First-principles data

Calculations on Sr4Au3Sb (space group I4/mmm) (-1% biaxial strain in the (001) plane) with DFT-HSE06 yield a volume of 29 Å³/atom.
With DFT-HSE06, we obtain for ZnWO4 (space group P2/c) a volume of 11 Å³/atom. Experimentally, it has a volume of 11.07 Å³/atom (293 K, diffraction).
Calculations on 8H-zinc(II) sulfide (initial structure: P63mc) with PET-OMAD-S (machine-learned potential) yield a volume of 19 Å³/atom. In the lab, it shows a volume of 19.71 Å³/atom (8-layer polytype, diffraction).
Calculations on monoclinic Cu3Fe2Co (space group Pm) (pressure: 2 GPa) with MACE-MPA-0 (machine-learned potential) (remark: doubtful) yield a volume of 12 Å³/atom.